Q: What does DD-r2SCANH give for Li₂C₂H₂N₁₀·3H₂O (space group #2)?
A: The calculated band-gap energy is 7.4 eV.

Q: What does r2SCANh give for Zr₅YN₄ (space group #12)?
A: The magnetic moment per atom is 0.0 μB/atom.

Q: What does r²SCAN give for a (201̄)-oriented TiGe₁₁N₁₆ surface (space group #6) (remark: may be polar)?
A: The surface energy γ is 1.6 J/m2.

Q: What does r²SCAN give for a (100)-oriented Al₂AuZr surface (space group #123)?
A: The surface energy γ is 1.7 J/m2.

Task: estimate the the study of a defect (r2SCAN+rVV10, against HSE06's band edges) result for interstitial P in ordered Cd₀.₈₇₅Zn₀.₁₂₅Te (space group #216).
Answer: defect formation energy E_f (E_F at midgap, most favorable chemical potentials) 2.34 eV and midgap interstitial formation energy E_form relative to the elemental phase 2.34 eV

Task: estimate the RPBE result for a (301)-oriented Pd₈Fe surface (space group #139).
Answer: DFT (RPBE) adsorption energy for H* -0.44 eV, DFT (RPBE) adsorption energy for S* -1.233 eV and DFT-RPBE ΔΔE_ads(H − S) 0.79 eV

Task: estimate the r²SCAN result for Zr₃ScN₄ (space group #65).
Answer: enthalpy of formation -2.0 eV per atom

Q: What does r²SCAN give for full-Heusler GaVCo₂?
A: The magnetic moment per atom is 0.5 μB/atom.
Experiment gives GaVCo2 (Fm-3m) a saturation moment per atom of 0.5 μB (2 K, vibrating sample magnetometry).

Q: What does r2SCAN+rVV10 give for RbPbI3 (space group Pnma)?
A: The magnetic moment per atom is 0.0 μB/atom.

Q: What does r2SCAN+rVV10 give for Nb₃MnSe₆ (space group #182)?
A: The average volume per atom is 21 Å³ per atom.

Q: What does r²SCAN give for a (201)-oriented Nb₄O₅ surface (space group #137)?
A: The adsorption energy of the undissociated CH₄ molecule with the r²SCAN meta-GGA is -0.14 eV.

Task: estimate the r²SCAN result for OsNb₂B₂ (space group #128).
Answer: bulk modulus K 300 GPa

Q: What does r²SCAN give for Er2Al (space group Pnma) (remark: 4f moments left out)?
A: The magnetic moment per atom is 0.0 μB/atom.

Task: estimate the r2SCAN+rVV10 result for a (0001)-oriented Ga₂SrSb₂O₇ surface (space group #155).
Answer: ionization potential (IP) 6.0 eV

Task: estimate the HSE result for GaV₂N (space group #194).
Answer: calculated band-gap energy 0.0 eV

Q: What does r²SCAN give for ZnRh₂W (space group #139)?
A: The magnetic moment per atom is 0.0 μB/atom.

Q: What does GGA-PBEsol give for SrPt3Cu2 (space group P6/mmm)?
A: The magnetic moment per atom is 0.0 μB/atom.

Q: What does r²SCAN give for Na at infinite dilution in AlNb₃C₂ (space group #194)?
A: The solution energy of Na on the Al site is 2.13 eV, the ΔH_sol(Na on Al site) at saturation is 2.13 eV and the relaxation volume of Na on the Al site is 6.4 Å^3.

Q: What does r²SCAN give for AlSb₃O₆ (space group #36)?
A: The D_calc is 5.14 g cm⁻³, the energy above the lowest-energy combination of other phases is 175 meV per atom and the cohesive energy per atom is 4.54 eV per atom.

Task: estimate the r²SCAN result for a neutral Nb vacancy in niobium(II) oxide (NbO) (space group #221) (Nb-rich).
Answer: formation energy 1.6 eV

Q: What does r2SCAN+rVV10 give for AgCd8Zn23Te32 (space group P-42m)?
A: The modulus of rigidity (G) is 18 GPa and the modulus of elasticity is 47 GPa.

Q: What does r²SCAN give for a (111)-oriented BePu₂Si₃ surface (space group #69) (remark: on (111), next to Pu)?
A: The H₂ dissociation barrier relative to the adsorbed molecule at the r2SCAN level is 0.09 eV and the r2SCAN transition-state energy for H₂ dissociation is -0.10 eV.

Task: estimate the r2SCAN+U result for Na₂FeSO₄F₃ (space group #11).
Answer: largest atom-resolved magnetic moment 4.03 μB, magnetisation μ_0M 0.00 T and FM stabilisation energy against the most favourable competing order -38 meV per magnetic atom

Task: estimate the r²SCAN result for rock-salt scandium monoantimonide.
Answer: average volume per atom 25 Å³ per atom
As measured, ScSb (Fm-3m) has a volume of 24.87 Å³/atom (diffraction).